Simulation summary

At the DFT-PBE level, a neutral Ga vacancy in hexagonal Pb3Ga (P63/mmc) (24-atom host supercell) shows a density of states within about 0.4 eV of the Fermi level of 0.548 states/eV per atom.
At the DFT-HSE06 level, a (010) slab of monoclinic Ge2Sb2Te5 (GST225) (Cm) (t_film = 9.0 Å) shows a calculated smallest direct gap of 0.174 eV. In experiments on bulk Ge2Sb2Te5 (alloy, P-3m1), the optical gap is 0.5 eV (optical absorption edge).
According to PW91, a (11-20) slab of trigonal CaSr2F6 (P-3m1) (t_film = 7.9 Å) has an ionization energy of 6.65 eV.
At the r2SCAN+rVV10 level, tetragonal ZnRu2Ge (P4/mmm) shows a density of states within about 0.2 eV of the Fermi level of 0.974 states/eV per atom and a mean Fermi velocity of 3.785 10⁵ m/s.
At the DFT (LDA) level, a (11-20) slab of trigonal Ga3P2As (P3m1) (t_film = 5.8 Å) shows a surface energy of 0.97 J/m2.
According to MACE-MPA-0+D3(BJ) (machine-learned potential), a neutral Zn vacancy in rhombohedral ZnSiO3 (zinc metasilicate) (R32) (pure-element reservoirs, 40-atom supercell) has a formation energy of 3.73 eV.
At the DFT (LDA) level, the (100) surface of IrNiGaBi (Pmn21) (5.9 Å film) shows a calculated band gap of 0.00 eV.
At the rVV10 level, a (0001) slab of β-trisilicon tetranitride (t_film = 4.4 Å) shows an electron affinity of 4.70 eV. Experimentally, Si3N4 (amorphous) has an electron affinity of 2.1 eV.
At the DFT-r2SCAN level, a (001) slab of orthorhombic NbTa2Si6 (C222) (t_film = 19.7 Å) (remark: doubtful: it includes the strain energy of another functional's geometry) shows a surface energy of 2.54 J/m2.
According to DFT-PBEsol, a two-dimensional crystal of SnGe3S5Se3 (remark: doubtful) has an electron affinity of 5.61 eV.
According to DFT-r2SCAN, monoclinic InAlGaB5N8 (Pm) has a calculated band gap of 2.92 eV.
At the MACE-MPA-0 (machine-learned potential) level, a (010) slab of orthorhombic TiHfGe2 (Amm2) (t_film = 3.8 Å) (remark: doubtful) shows a surface energy of 1.52 J/m2.
At the DFT-PBE level, Ba substituting for Sr in tetragonal Ti2CaSrO6 (I-42m) (1 out of 4) shows a substitution energy of 0.62 eV.
According to DFT-PBEsol, orthorhombic AlGaSb2 (Pmc21) (remark: without LO-TO splitting) has a highest zone-center phonon frequency of 318 cm-1.
At the DFT-PBEsol level, Mn substituting for Co in trigonal CuAgCo (P3m1) (with 25% manganese) (remark: not the ground state) shows a lattice constant a of 2.651 Å, a lattice constant c of 6.497 Å, a mean distance from the doped site to its 12 nearest neighbours of 2.645 Å and a change in volume per atom of 1.565 %.
According to DFT-PBE, hexagonal CuNi (P-6m2) has a mean Fermi velocity of 3.610 10⁵ m/s.